Experiment gives CuInSe2 (I-42d) a highest zone-centre phonon of 212 cm⁻¹ (unpolarised far-infrared reflectivity). Within LDA, CuInSe2 (R3m) (remark: without LO-TO splitting) is found to have a highest zone-center phonon frequency of 232 cm⁻¹.
Within PET-OMat-S (machine-learned potential), Hf2SiO (P63/mmc) (+1.5% biaxial strain in the (0001) plane, other dimensions held) (remark: without LO-TO splitting) is found to have a highest zone-center phonon frequency of 373 cm⁻¹.
Ba4BiSb3O10 (P1) was studied in PBEsol (remark: without LO-TO splitting), where its highest zone-center phonon frequency equals 630 cm⁻¹.
Within r²SCAN, V5Ni (P2/m) (+1.5% biaxial strain in the (001) plane) (remark: without LO-TO splitting) is found to have a highest zone-center phonon frequency of 300 cm⁻¹.